Simulation summary

* MnSiSb2 (P3m1): LDA (remark: doubtful: it includes the strain energy of another functional's geometry) formation energy from the elements 0.4 eV atom⁻¹
* tantalum disilicide, (001) surface slab, around 8 Å in thickness: MS2 (remark: doubtful) DOS at EF 0.388 states/eV per atom
* (110)-oriented zinc blende silicon carbide surface, 15.4 Å layer with hydrogen surface passivation: PBE ionisation energy 5.1 eV
* Pb2PtLi6 (P-62m), Sb dopant on a Pb site (Sb_Pb), 1 in every 6 substituted: PBEsol DOS near EF (about ±0.4 eV) 0.261 states/eV per atom
* SnAlLi5Ag (R3m), In dopant on an Ag site (In_Ag), 1 in every 4 substituted: PBE+D3(BJ) DOS near EF (about ±0.4 eV) 0.293 states/eV per atom
* AlBN2 (Cm): PET-OMat-S (machine-learned potential) volume per atom 9 Å3/atom
* AlCoW (P3_112): PBEsol volume per atom 13 Å3/atom
* SnGe13Si2 (P3m1), In dopant on a Ge site (In_Ge) (site 6 of 13), dopant: In, 2.56%: PBE calculated E_LUMO − E_HOMO 0.000 eV
* Ge2Sn3 (C2/m), Bi dopant on a Ge site (Bi_Ge) (site 1 of 2), 1 in every 12 substituted: PBEsol lattice parameter a 7.694 angstrom, lattice parameter b 4.439 angstrom, lattice parameter c 18.23 angstrom, mean dopant-site bond length (CN = 4) 2.890 angstrom, per-atom volume change ΔV/V0 2.298 %
* CdMg5O6 (C2/m), neutral vacancy on the Mg sublattice (V_Mg) (site 2 of 3), 36-atom cell, chemical potentials of the pure elements: MACE-MPA-0 (machine-learned potential) E_f 5.5 eV
* NiCo3Si8 (I4/mmm): r²SCAN DOS near EF (about ±0.4 eV) 0.251 states/eV per atom
* (110)-oriented ZnBeO2 surface (I-42d), 9.0 Å thick film: LDA ionisation energy 6.7 eV
* Ca2AsBr (P3m1): PBE (remark: doubtful) hole effective mass (harmonic mean over directions) 1.034 m_0
* (0001)-oriented ilmenite-type magnesium metastannate surface, 9.3 Å thick film: PBE ionisation energy 6.0 eV
* InGaAlP3 (P3m1), (11-20) surface, 6.0 Å film: RPBE+D3 electron affinity (EA) 4.7 eV
* (010)-oriented SnGeO4 surface (P2_1/c), 9.8 Å thick film: r²SCAN ionisation energy 8.0 eV
* MnP-type platinum silicide, neutral native Si interstitial (Si_i), cell size N_atoms = 32: r²SCAN largest displacement of a host atom 0.359 angstrom
* ZrTa4C5 (I4/m), neutral Ta vacancy, 30-atom cell, from the pure elements: MACE-MPA-0 (machine-learned potential) E_f 4.6 eV
* (11-20)-oriented GaCuAsBr surface (R3m), 6.1 Å thick film: PBE specific surface energy 0.3 J/m^2
* AuCoTh (P6_3/mmc): LDA (remark: doubtful: it includes the strain energy of another functional's geometry) mixing energy relative to ThAu2 and ThCo2 in the P6/mmm structure 220.0 meV/atom
* (001)-oriented monoclinic zirconia surface (P2_1/c), 8.0 Å thick film: PBE specific surface energy 1.1 J/m^2; vs observed: ZrO2 (monoclinic, P21/c): mean surface energy = 3.4 J/m² (surface enthalpy, anhydrous surface, averaged over facets, calorimetry on nanoparticles)
* SnGeSi4N8 (Pm): PBEsol lattice parameter a 7.755 angstrom, lattice parameter b 3.017 angstrom, lattice parameter c 7.904 angstrom
* (110)-oriented NaCl-type tin telluride surface, 11.3 Å thick film: revPBE workfunction 4.2 eV; vs observed: SnTe (cubic, Fm-3m): work function = 5.4 eV (298 K)
* (11-20)-oriented AlAg surface (R-3m), 7.4 Å thick film: PET-MAD-S 1.6 (machine-learned potential) specific surface energy 1.1 J/m^2
* MnSb2F12, Sn dopant on a Sb site (Sn_Sb) in a sheet, dopant: Sn, 25%: PBEsol (remark: doubtful) electron affinity (EA) 8.6 eV
* (110)-oriented rutile-type silica surface, 15.0 Å thick film: r²SCAN calculated min. direct gap 4.779 eV; vs observed: bulk SiO2 (P42/mnm): optical gap = 8.75 eV (single crystal, 290 K, optical absorption threshold)
* HZO (C2/m), Sb dopant on a Zr site (Sb_Zr), dopant: Sb, 25%: LDA calculated largest Eg near the Fermi energy 2.254 eV, calculated E_LUMO − E_HOMO 0.017 eV
* arsenic triselenide (C2/m), 2D sheet, 2 monolayers: PBE+rVV10L ionisation energy 5.2 eV
* Li4CdP2 (R-3m), (11-20) surface, 6.6 Å film: BLYP specific surface energy 0.5 J/m^2
* Sn3Ge2Si (P3m1), Bi dopant on a Sn site (Bi_Sn) (next to 3 Ge and 1 Sn), 1 in every 12 substituted: SCAN DOS near EF (about ±0.4 eV) 0.133 states/eV per atom
* (110)-oriented zinc blende ZnS surface, 11.4 Å thick film: PBEsol electron affinity (EA) 3.7 eV; vs observed: electron affinity = 3.8 eV ((110) face, photoemission ionisation energy minus band gap)
* (11-20)-oriented SiGe surface (P3m1), 7.9 Å layer with hydrogen surface passivation: PBE electron affinity (EA) 3.4 eV